vdW-DF-cx run on chalcopyrite CuInTe₂ finished: elastic constant C33 = 64.2 GPa, elastic constant C44 = 26.3 GPa, elastic constant C66 = 27.0 GPa
vdW-DF2 run on AlCTi₂ MAX phase [P6₃/mmc] (remark: without LO-TO splitting) finished: highest zone-center phonon = 588 cm-1
optB88-vdW run on rhombohedral BKO₂ [R3̄c] finished: lattice constant a = 12.793 Å, lattice constant c = 7.124 Å [experiment: a = 12.76, c = 7.34 Å (diffraction)]
an optimally tuned hybrid with spin-orbit coupling run on TlInP2Se6 [P-1], on the r2SCAN+rVV10 structure finished: calculated band gap = 2.42 eV